r²SCAN gives BaSrTa2O7 [Immm] an average linear coefficient of thermal expansion (CTE) at 100 K of 5.5 ppm/°C, an average linear coefficient of thermal expansion (CTE) at 200 K of 8.0 ppm/°C, an average linear coefficient of thermal expansion (CTE) at 300 K of 9.1 ppm/°C, an average linear coefficient of thermal expansion (CTE) at 400 K of 9.7 ppm/°C, an average linear coefficient of thermal expansion (CTE) at 500 K of 10.0 ppm/°C and an average linear coefficient of thermal expansion (CTE) at 700 K of 10.3 ppm/°C. r²SCAN gives arsenopyrite-type RuSbS an average linear coefficient of thermal expansion (CTE) at 1000 K of 7.6 ppm/°C and an average linear coefficient of thermal expansion (CTE) at 1300 K of 7.6 ppm/°C. r²SCAN predicts that L12 MnPt3 has an average linear coefficient of thermal expansion (CTE) at 100 K of 7.3 ppm/°C, an average linear coefficient of thermal expansion (CTE) at 200 K of 9.4 ppm/°C, an average linear coefficient of thermal expansion (CTE) at 300 K of 9.9 ppm/°C, an average linear coefficient of thermal expansion (CTE) at 400 K of 10.1 ppm/°C, an average linear coefficient of thermal expansion (CTE) at 500 K of 10.3 ppm/°C and an average linear coefficient of thermal expansion (CTE) at 700 K of 10.5 ppm/°C. r²SCAN gives AsPO5 [P212121] an average linear coefficient of thermal expansion (CTE) at 1000 K of 7.9 ppm/°C. r²SCAN gives HfMn6Ge6 [P6/mmm] an average linear coefficient of thermal expansion (CTE) at 100 K of 7.2 ppm/°C, an average linear coefficient of thermal expansion (CTE) at 200 K of 11.1 ppm/°C, an average linear coefficient of thermal expansion (CTE) at 300 K of 12.2 ppm/°C, an average linear coefficient of thermal expansion (CTE) at 400 K of 12.7 ppm/°C, an average linear coefficient of thermal expansion (CTE) at 500 K of 13.0 ppm/°C and an average linear coefficient of thermal expansion (CTE) at 700 K of 13.4 ppm/°C. r²SCAN predicts that Nb3AsTe3 [P63/m] has an average linear coefficient of thermal expansion (CTE) at 100 K of 7.5 ppm/°C, an average linear coefficient of thermal expansion (CTE) at 200 K of 9.8 ppm/°C, an average linear coefficient of thermal expansion (CTE) at 300 K of 10.4 ppm/°C, an average linear coefficient of thermal expansion (CTE) at 400 K of 10.7 ppm/°C, an average linear coefficient of thermal expansion (CTE) at 500 K of 10.9 ppm/°C and an average linear coefficient of thermal expansion (CTE) at 700 K of 11.1 ppm/°C. r2SCAN+rVV10 gives alpha-bismuth(III) selenide an average linear coefficient of thermal expansion (CTE) at 100 K of 12.5 ppm/°C, an average linear coefficient of thermal expansion (CTE) at 200 K of 14.1 ppm/°C, an average linear coefficient of thermal expansion (CTE) at 300 K of 14.5 ppm/°C, an average linear coefficient of thermal expansion (CTE) at 400 K of 14.6 ppm/°C, an average linear coefficient of thermal expansion (CTE) at 500 K of 14.7 ppm/°C and an average linear coefficient of thermal expansion (CTE) at 700 K of 14.7 ppm/°C. In the lab, it shows a linear thermal expansion coefficient of 13.67 10⁻⁶/K (at 270 K, by x-ray diffraction, on a powder). r²SCAN gives hexagonal delafossite copper scandium oxide an average linear coefficient of thermal expansion (CTE) at 100 K of -0.4 ppm/°C, an average linear coefficient of thermal expansion (CTE) at 200 K of 2.3 ppm/°C, an average linear coefficient of thermal expansion (CTE) at 300 K of 3.9 ppm/°C, an average linear coefficient of thermal expansion (CTE) at 400 K of 4.7 ppm/°C, an average linear coefficient of thermal expansion (CTE) at 500 K of 5.1 ppm/°C and an average linear coefficient of thermal expansion (CTE) at 700 K of 5.6 ppm/°C. r²SCAN predicts that Ca5Ga2N4 [Cmce] has an average linear coefficient of thermal expansion (CTE) at 100 K of 4.9 ppm/°C, an average linear coefficient of thermal expansion (CTE) at 200 K of 9.1 ppm/°C, an average linear coefficient of thermal expansion (CTE) at 300 K of 10.8 ppm/°C, an average linear coefficient of thermal expansion (CTE) at 400 K of 11.5 ppm/°C, an average linear coefficient of thermal expansion (CTE) at 500 K of 11.9 ppm/°C and an average linear coefficient of thermal expansion (CTE) at 700 K of 12.3 ppm/°C. r²SCAN gives θ-TaN [P-6m2] an average linear coefficient of thermal expansion (CTE) at 100 K of 1.5 ppm/°C, an average linear coefficient of thermal expansion (CTE) at 200 K of 3.2 ppm/°C, an average linear coefficient of thermal expansion (CTE) at 300 K of 4.2 ppm/°C, an average linear coefficient of thermal expansion (CTE) at 400 K of 4.8 ppm/°C, an average linear coefficient of thermal expansion (CTE) at 500 K of 5.1 ppm/°C and an average linear coefficient of thermal expansion (CTE) at 700 K of 5.4 ppm/°C. As measured, TaN (hcp) has a linear thermal expansion coefficient of 3.6 10⁻⁶/K. r²SCAN predicts that Cu4TiS4 [I-42m] has an average linear coefficient of thermal expansion (CTE) at 1000 K of 14.0 ppm/°C. r²SCAN predicts that hcp scandium has an average linear coefficient of thermal expansion (CTE) at 100 K of 6.3 ppm/°C, an average linear coefficient of thermal expansion (CTE) at 200 K of 9.1 ppm/°C, an average linear coefficient of thermal expansion (CTE) at 300 K of 9.9 ppm/°C, an average linear coefficient of thermal expansion (CTE) at 400 K of 10.2 ppm/°C, an average linear coefficient of thermal expansion (CTE) at 500 K of 10.4 ppm/°C and an average linear coefficient of thermal expansion (CTE) at 700 K of 10.7 ppm/°C. In the lab, it shows a linear thermal expansion coefficient of 10 10⁻⁶/K. r²SCAN predicts that Hf6Al6N [Fd-3m] has an average linear coefficient of thermal expansion (CTE) at 1000 K of 8.6 ppm/°C and an average linear coefficient of thermal expansion (CTE) at 1300 K of 8.6 ppm/°C. r²SCAN predicts that Ti3O [P-31c] has an average linear coefficient of thermal expansion (CTE) at 1000 K of 9.1 ppm/°C and an average linear coefficient of thermal expansion (CTE) at 1300 K of 9.3 ppm/°C. r²SCAN predicts that YCoGe2 [Cmcm] has an average linear coefficient of thermal expansion (CTE) at 100 K of 6.9 ppm/°C, an average linear coefficient of thermal expansion (CTE) at 200 K of 9.7 ppm/°C, an average linear coefficient of thermal expansion (CTE) at 300 K of 10.5 ppm/°C, an average linear coefficient of thermal expansion (CTE) at 400 K of 10.8 ppm/°C, an average linear coefficient of thermal expansion (CTE) at 500 K of 11.0 ppm/°C and an average linear coefficient of thermal expansion (CTE) at 700 K of 11.1 ppm/°C. r²SCAN gives Fe5B3 [I4/mcm] an average linear coefficient of thermal expansion (CTE) at 100 K of 2.6 ppm/°C, an average linear coefficient of thermal expansion (CTE) at 200 K of 6.0 ppm/°C, an average linear coefficient of thermal expansion (CTE) at 300 K of 7.6 ppm/°C, an average linear coefficient of thermal expansion (CTE) at 400 K of 8.3 ppm/°C, an average linear coefficient of thermal expansion (CTE) at 500 K of 8.7 ppm/°C and an average linear coefficient of thermal expansion (CTE) at 700 K of 9.1 ppm/°C. r²SCAN gives chalcopyrite CuBSe2 an average linear coefficient of thermal expansion (CTE) at 100 K of 4.8 ppm/°C, an average linear coefficient of thermal expansion (CTE) at 200 K of 8.1 ppm/°C, an average linear coefficient of thermal expansion (CTE) at 300 K of 9.5 ppm/°C, an average linear coefficient of thermal expansion (CTE) at 400 K of 10.2 ppm/°C, an average linear coefficient of thermal expansion (CTE) at 500 K of 10.5 ppm/°C and an average linear coefficient of thermal expansion (CTE) at 700 K of 10.9 ppm/°C. r²SCAN gives ordered Hf0.75Zr0.25O2 [P1] an average linear coefficient of thermal expansion (CTE) at 1300 K of 8.5 ppm/°C. r²SCAN predicts that Mn3Co20B6 [Fm-3m] has an average linear coefficient of thermal expansion (CTE) at 100 K of 6.6 ppm/°C, an average linear coefficient of thermal expansion (CTE) at 200 K of 11.1 ppm/°C, an average linear coefficient of thermal expansion (CTE) at 300 K of 12.8 ppm/°C, an average linear coefficient of thermal expansion (CTE) at 400 K of 13.7 ppm/°C, an average linear coefficient of thermal expansion (CTE) at 500 K of 14.1 ppm/°C and an average linear coefficient of thermal expansion (CTE) at 700 K of 14.7 ppm/°C. r²SCAN predicts that ordered Ga0.25Al0.75As [P-43m] has an average linear coefficient of thermal expansion (CTE) at 100 K of 1.4 ppm/°C, an average linear coefficient of thermal expansion (CTE) at 200 K of 4.0 ppm/°C, an average linear coefficient of thermal expansion (CTE) at 300 K of 5.0 ppm/°C, an average linear coefficient of thermal expansion (CTE) at 400 K of 5.5 ppm/°C, an average linear coefficient of thermal expansion (CTE) at 500 K of 5.7 ppm/°C and an average linear coefficient of thermal expansion (CTE) at 700 K of 5.9 ppm/°C. r²SCAN predicts that gadolinium orthogallate [Pnma] has an average linear coefficient of thermal expansion (CTE) at 100 K of 3.3 ppm/°C, an average linear coefficient of thermal expansion (CTE) at 200 K of 6.6 ppm/°C, an average linear coefficient of thermal expansion (CTE) at 300 K of 8.2 ppm/°C, an average linear coefficient of thermal expansion (CTE) at 400 K of 9.0 ppm/°C, an average linear coefficient of thermal expansion (CTE) at 500 K of 9.4 ppm/°C and an average linear coefficient of thermal expansion (CTE) at 700 K of 9.8 ppm/°C. r2SCAN+rVV10 gives tetradymite-type Bi2Te2Se [R-3m] an average linear coefficient of thermal expansion (CTE) at 1000 K of 13.5 ppm/°C and an average linear coefficient of thermal expansion (CTE) at 1300 K of 13.5 ppm/°C. r2SCAN+U gives TiO [P-62m] an average linear coefficient of thermal expansion (CTE) at 100 K of 2.5 ppm/°C, an average linear coefficient of thermal expansion (CTE) at 200 K of 6.6 ppm/°C, an average linear coefficient of thermal expansion (CTE) at 300 K of 8.9 ppm/°C, an average linear coefficient of thermal expansion (CTE) at 400 K of 10.0 ppm/°C, an average linear coefficient of thermal expansion (CTE) at 500 K of 10.6 ppm/°C and an average linear coefficient of thermal expansion (CTE) at 700 K of 11.3 ppm/°C. In the lab, TiO (phase not stated) shows a linear thermal expansion coefficient of 12.31 10⁻⁶/K (298 to 1273 K). r²SCAN gives ordered Hf0.5Zr0.5O2 [P-4m2] an average linear coefficient of thermal expansion (CTE) at 1000 K of 12.4 ppm/°C. r²SCAN gives ordered In0.75Ga0.25N [Cm] an average linear coefficient of thermal expansion (CTE) at 200 K of 2.8 ppm/°C, an average linear coefficient of thermal expansion (CTE) at 300 K of 4.2 ppm/°C, an average linear coefficient of thermal expansion (CTE) at 400 K of 5.0 ppm/°C, an average linear coefficient of thermal expansion (CTE) at 500 K of 5.4 ppm/°C, an average linear coefficient of thermal expansion (CTE) at 700 K of 5.8 ppm/°C and an average linear coefficient of thermal expansion (CTE) at 1000 K of 6.1 ppm/°C. r²SCAN predicts that YAB (YAl3(BO3)4) [R32] has an average linear coefficient of thermal expansion (CTE) at 100 K of 0.7 ppm/°C, an average linear coefficient of thermal expansion (CTE) at 200 K of 2.9 ppm/°C, an average linear coefficient of thermal expansion (CTE) at 300 K of 4.3 ppm/°C, an average linear coefficient of thermal expansion (CTE) at 400 K of 5.1 ppm/°C, an average linear coefficient of thermal expansion (CTE) at 500 K of 5.6 ppm/°C and an average linear coefficient of thermal expansion (CTE) at 700 K of 6.2 ppm/°C. Experimentally, it has a linear thermal expansion coefficient of 3.88 10⁻⁶/K (single crystal, along a). r²SCAN gives β-GaAlO3 an average linear coefficient of thermal expansion (CTE) at 1300 K of 7.2 ppm/°C. r²SCAN predicts that ScFe6Ga6 [Immm] has an average linear coefficient of thermal expansion (CTE) at 100 K of 8.0 ppm/°C, an average linear coefficient of thermal expansion (CTE) at 200 K of 12.2 ppm/°C, an average linear coefficient of thermal expansion (CTE) at 300 K of 13.5 ppm/°C, an average linear coefficient of thermal expansion (CTE) at 400 K of 14.0 ppm/°C, an average linear coefficient of thermal expansion (CTE) at 500 K of 14.2 ppm/°C and an average linear coefficient of thermal expansion (CTE) at 700 K of 14.5 ppm/°C. r2SCAN+U gives Ni2GeO4 [Fd-3m] an average linear coefficient of thermal expansion (CTE) at 100 K of 1.6 ppm/°C, an average linear coefficient of thermal expansion (CTE) at 200 K of 4.4 ppm/°C, an average linear coefficient of thermal expansion (CTE) at 300 K of 6.0 ppm/°C, an average linear coefficient of thermal expansion (CTE) at 400 K of 6.8 ppm/°C, an average linear coefficient of thermal expansion (CTE) at 500 K of 7.3 ppm/°C and an average linear coefficient of thermal expansion (CTE) at 700 K of 7.8 ppm/°C. r²SCAN gives H-type La2Si2O7 [P-1] an average linear coefficient of thermal expansion (CTE) at 1000 K of 12.2 ppm/°C. r²SCAN gives Mo3Zn2N [P4132] an average linear coefficient of thermal expansion (CTE) at 100 K of 5.3 ppm/°C, an average linear coefficient of thermal expansion (CTE) at 200 K of 7.8 ppm/°C, an average linear coefficient of thermal expansion (CTE) at 300 K of 8.8 ppm/°C, an average linear coefficient of thermal expansion (CTE) at 400 K of 9.2 ppm/°C, an average linear coefficient of thermal expansion (CTE) at 500 K of 9.5 ppm/°C and an average linear coefficient of thermal expansion (CTE) at 700 K of 9.7 ppm/°C. r²SCAN gives chromium aluminum carbide MAX phase [P63/mmc] an average linear coefficient of thermal expansion (CTE) at 1000 K of 11.8 ppm/°C and an average linear coefficient of thermal expansion (CTE) at 1300 K of 12.0 ppm/°C.